Computed values

Task: estimate the MACE-MPA-0 (machine-learned potential) result for PbAl2ZrO6 (P4/mmm).
Answer: V/N 10.6 Å³ per atom

Task: estimate the vdW-DF3-opt1 result for Rh2Al2Sn (P-3m1).
Answer: V/N 16.7 Å³ per atom

Task: estimate the PET-OMat-S (machine-learned potential) result for chalcopyrite AlCuTe₂ (+1.6% [100] uniaxial strain).
Answer: V/N 28.1 Å³ per atom

Q: What does GGA-PBEsol give for HgLi₂SiS₂Se₂ (Aem2, orthorhombic)?
A: The V/N is 22.2 Å³ per atom.

Measurements on unstrained CV2 (Pbcn) find a volume of 10.99 Å³/atom (diffraction).
Q: What does GGA-PBEsol give for CV2 (P-3m1) (+2.4% uniaxial strain along [0001])?
A: The V/N is 10.7 Å³ per atom.

Task: estimate the GGA-PBEsol result for MnCaF₆ (C2/m, monoclinic).
Answer: V/N 15.3 Å³ per atom

Task: estimate the r2SCAN meta-GGA result for Cd5S4Se (R3m) (-1% biaxial strain in the (0001) plane).
Answer: V/N 25.8 Å³ per atom

Q: What does HSE06 hybrid DFT give for Sc3Hf2TaCo6 (Cmmm)?
A: The V/N is 16.1 Å³ per atom.

Q: What does HSE06 hybrid DFT give for Hf₃RuCoSi₄ (Cm, monoclinic)?
A: The V/N is 15.4 Å³ per atom.

Q: What does AM05+U give for PbSr₃O₄ (Pm3̄m, cubic)?
A: The V/N is 17.1 Å³ per atom.

Q: What does PET-MAD-S 1.6 (machine-learned potential) give for PbSiGe₆ (I4̄, tetragonal) (-0.75% (110) biaxial strain)?
A: The V/N is 24.3 Å³ per atom.

Q: What does MACE-MPA-0 (machine-learned potential) give for AgLi₃I₄ (Fmm2, orthorhombic)?
A: The V/N is 34.6 Å³ per atom.

Experimentally, Pt (Fm-3m) has a volume of 15.08 Å³/atom (diffraction).
Task: estimate the CHGNet 0.3.0 (machine-learned potential) result for Pt (R3̄m, rhombohedral).
Answer: V/N 15.7 Å³ per atom

Q: What does r²SCAN+D3(BJ) give for O (P4₂/mnm, tetragonal) (remark: doubtful)?
A: The V/N is 16.7 Å³ per atom.

Task: estimate the rev-vdW-DF2 result for SnCu₂C₂ (Imm2, orthorhombic).
Answer: V/N 14.5 Å³ per atom

In experiments on C4H5BrN2O (P-1), the volume is 11.53 Å³/atom (293 K, diffraction).
Task: estimate the r²SCAN+D3(BJ) result for C₄H₅BrN₂O (P1̄, triclinic).
Answer: V/N 10.9 Å³ per atom

Q: What does HSE06 hybrid DFT give for Sn₄NiPd₂ (R3̄m, rhombohedral) (+4.5% [11̄00] uniaxial strain)?
A: The V/N is 20.3 Å³ per atom.

In the lab, unstrained Al (Fm-3m) shows a volume of 16.60 Å³/atom (diffraction).
Task: estimate the r2SCAN meta-GGA result for dhcp Al (+1.5% (0001) biaxial strain).
Answer: V/N 16.2 Å³ per atom

Task: estimate the GGA-PBEsol result for Zr3Si (Pmmn).
Answer: V/N 19.4 Å³ per atom

Q: What does r2SCAN meta-GGA give for ZrHf₂Pb₂O₈ (C2/m, monoclinic) (under 5 GPa)?
A: The V/N is 15.0 Å³ per atom.

Q: What does GGA-PBEsol give for IrCu3Al4 (Cmmm)?
A: The V/N is 13.0 Å³ per atom.

Q: What does MACE-MPA-0 (machine-learned potential) give for PbAgNi₂ (Fm3̄m, cubic)?
A: The V/N is 15.7 Å³ per atom.

In the lab, LaKO2 (R-3m) at ambient pressure shows a volume of 18.49 Å³/atom (diffraction).
Task: estimate the GGA-PBEsol result for LaKO₂ (P6₃/mmc, hexagonal) (under 10 GPa).
Answer: V/N 16.3 Å³ per atom

Q: What does MACE-MPA-0 (machine-learned potential) give for GaRuMn₂N (P4/mmm, tetragonal)?
A: The V/N is 11.8 Å³ per atom.